First-principles data

* strontium lead titanium oxide Sr2PbTi3O9 in P4/mmm, +0.5% biaxial strain in the (001) plane: r2SCAN mean electron effective mass 0.66 electron masses
* C14 HfAl2 in P6_3/mmc, +0.8% biaxial strain in the (0001) plane: PBEsol lattice constant a 5.251 Å, lattice constant c 8.605 Å, density 7.516 g/cm³, mean distance to the nearest neighbour 2.745 Å, shortest distance from Al to its first shell of neighbours 2.557 Å, longest distance from Al to its first shell of neighbours 2.694 Å [observed: unstrained HfAl2 (P63/mmc): a = 5.25, c = 8.68 Å, density 7.532 g/cm³ (X-ray)]
* CuIn4 intermetallic in I4/mmm: r2SCAN density of states within about 0.2 eV of the Fermi level 0.383 states/eV per atom
* Mn6Cd2CN in P4/mmm: PW91 net magnetic moment 1.8 μB per atom